{"formula": "tetragonal WSi2", "case": "(110) facet, 9.0 Å slab", "xc": "DFT (LDA)", "mean nearest-neighbour (NN) spacing [Å]": 2.508, "film thickness measured between the outermost atomic centers [Å]": 6.865, "closest atom–atom distance [Å]": 2.479}
{"formula": "Y2Ge2O7", "sg": "C2/m", "xc": "PW91", "calculated largest Eg near the Fermi energy [eV]": 4.115, "calculated E_gap (HOMO-LUMO) [eV]": 4.115}
{"formula": "ZB GaAs", "case": "(110) facet, 16.1 Å slab", "xc": "rev-vdW-DF2", "IP [eV]": 5.03, "expt.": "ionisation energy = 5.4 eV (single crystal, (110) face, cleaved surface, photoelectric yield spectra)"}
{"formula": "HfSiC2", "sg": "P6_3mc", "xc": "DFT-PBE", "unit cell dimension a [Å]": 3.309, "unit-cell edge length c [Å]": 11.18, "ρ_calc [g/cc]": 7.224, "mean nearest-neighbour (NN) spacing [Å]": 1.976, "closest atom–atom distance [Å]": 1.901}
{"formula": "GeSiO4", "sg": "C2", "xc": "DFT-PBEsol", "ΔEf [eV per atom]": -2.25}
{"formula": "SnS2", "sg": "Fd-3m", "case": "(001) facet, 10.6 Å slab", "xc": "BLYP+D3(BJ)", "electron affinity (EA) [eV]": 4.87, "expt.": "SnS2 (2H polytype, hexagonal layered, P-3m1): electron affinity = 4.16 eV (single crystal, (001) face, 300 K, IPES and XPS secondary electron cut-off)"}
{"formula": "InPdLu", "sg": "P-62m", "xc": "DFT-PBEsol", "mean density of states in a window of roughly ±0.4 eV centred on EF [states/eV per atom]": 0.562}
{"formula": "Ga2Co5FeTi4", "sg": "Amm2", "xc": "DFT-PBEsol", "total magnetic moment per atom [μB/atom]": 0.18}
{"formula": "zinc-blende GeC", "case": "phosphorus substitutional on carbon, 1 of 16 replaced", "xc": "DFT-PBEsol", "remark": "doubtful", "net magnetic moment of the simulation cell (spin only) [μ_B]": 0.080, "largest single-site spin moment (m_max) [μ_B]": 0.008}
{"formula": "alpha-quartz SiO2", "sg": "P3221", "xc": "non-SCC DFTB (tight binding)", "cell volume per atom [Å^3/atom]": 12.3, "expt.": "volume = 12.62 Å³/atom (diffraction)"}
{"formula": "Al2In2HgCdO8", "sg": "Pm", "xc": "revTPSS", "remark": "doubtful: it includes the strain energy of another functional's geometry", "ΔEf [eV per atom]": -1.76}
{"formula": "Mo2TaNbO8", "sg": "Cmm2", "xc": "DFT (LDA)", "ρ_calc [g/cc]": 7.406, "mean nearest-neighbour (NN) spacing [Å]": 1.975, "unit cell dimension a [Å]": 6.875, "unit cell dimension b [Å]": 6.889, "unit-cell edge length c [Å]": 5.622, "average distance from Ta to its 6 nearest neighbors [Å]": 2.026}
{"formula": "TaNb3AsP3", "sg": "Cm", "case": "(010) surface, 8.4 Å film", "xc": "optB88-vdW", "remark": "doubtful: it includes the strain energy of another functional's geometry", "surface energy [J/m²]": 2.72}
{"formula": "TiHfN2", "sg": "Pmmn", "case": "(010) facet, 4.4 Å slab", "xc": "DFT-r2SCAN", "surface energy [J/m²]": 1.59}
{"formula": "MgBaSi", "sg": "P4/nmm", "case": "(100) facet, 6.9 Å slab", "xc": "PET-OMAD-S (machine-learned potential)", "surface energy [J/m²]": 0.81}
{"formula": "MoNiP2", "sg": "P6_3/mmc", "case": "neutral phosphorus on the molybdenum site, 32 atoms per supercell", "xc": "DFT-PBE", "mean density of states in a window of roughly ±0.4 eV centred on EF [states/eV per atom]": 0.385}
{"formula": "In2TeSe", "sg": "R3m", "case": "2D form, 2 ML", "xc": "r2SCAN+D3(BJ)", "remark": "doubtful", "electron affinity (EA) [eV]": 4.10}
{"formula": "Pb2SSe", "sg": "P3m1", "case": "(11-20) facet, 6.3 Å slab", "xc": "DFT (LDA)", "remark": "doubtful: it includes the strain energy of another functional's geometry", "surface energy [J/m²]": 0.61}
{"formula": "Ga5AsSb4", "sg": "R3m", "case": "Te substituting for Sb (site 1 of 4), 25% Te", "xc": "DFT-PBE", "mean density of states in a window of roughly ±0.4 eV centred on EF [states/eV per atom]": 0.251}
{"formula": "HgZn3Cd8S2Se10", "sg": "P1", "xc": "DFT-r2SCAN", "ρ_calc [g/cc]": 5.571, "mean nearest-neighbour (NN) spacing [Å]": 2.529, "unit cell dimension a [Å]": 8.113, "unit cell dimension b [Å]": 8.435, "unit-cell edge length c [Å]": 10.91, "average distance from Hg to its 4 nearest neighbors [Å]": 2.670}
{"formula": "B1 TiC", "case": "(001) facet, 13.0 Å slab", "xc": "DFT-PBE", "mean density of states in a window of roughly ±0.2 eV centred on EF [states/eV per atom]": 0.146}
{"formula": "Sb2Se3", "case": "2D form", "xc": "PBEsol+D3(BJ)", "IP [eV]": 5.50}
{"formula": "TiZrHfN3", "sg": "Imm2", "case": "(010) facet, 4.4 Å slab", "xc": "DFT-PBEsol", "work function [eV]": 2.65}
{"formula": "Cd2Au3", "sg": "C2/m", "case": "(001) facet, 14.2 Å slab", "xc": "revPBE", "work function [eV]": 4.16}
{"formula": "ZrHf3O8", "sg": "I-42m", "case": "neutral lithium in an interstitial position, 24 atoms per supercell", "xc": "mBJ", "net magnetic moment of the simulation cell (spin only) [μ_B]": 1, "largest single-site spin moment (m_max) [μ_B]": 0.266}
{"formula": "In5PAs4", "sg": "R3m", "case": "Ge substituting for As (site 1 of 4), 25% Ge", "xc": "DFT-r2SCAN", "unit cell dimension a [Å]": 4.270, "unit-cell edge length c [Å]": 53.26, "mean dopant–neighbour distance over the 4 closest atoms [Å]": 2.672, "relative change in volume per atom [%]": 0.399}
{"formula": "BiCl4", "sg": "Cmmm", "xc": "PBE+D3(BJ)", "mean density of states in a window of roughly ±0.4 eV centred on EF [states/eV per atom]": 0.202}
{"formula": "InSc2YN4", "sg": "P4mm", "case": "neutral indium vacancy, 32-atom cell, chemical potentials of the pure elements", "xc": "DFT-PBEsol", "remark": "doubtful: it includes the strain energy of another functional's geometry", "defect formation energy [eV]": 4.28}
{"formula": "TaN", "case": "(11-20) film, about 7 Å thick, with W for the outermost Ta", "xc": "DFT-PBEsol", "mean density of states in a window of roughly ±0.2 eV centred on EF [states/eV per atom]": 0.512}
{"formula": "AgInSe2", "sg": "P4/nmm", "case": "(100) surface, 3.9 Å film", "xc": "DFT-PBEsol", "mean nearest-neighbour (NN) spacing [Å]": 2.541, "film thickness measured between the outermost atomic centers [Å]": 3.111, "closest atom–atom distance [Å]": 2.504}
{"formula": "CrO2", "case": "(001)-oriented film, ~7 Å thick", "xc": "WC", "total magnetic moment per atom [μB/atom]": 0.67}
{"formula": "BiSbSeTe2", "sg": "R3m", "xc": "PET-OMat-S+D3(BJ) (machine-learned potential)", "minimum optical phonon frequency ω_min at the Γ point (imaginary modes negative) [cm⁻¹]": 46.08}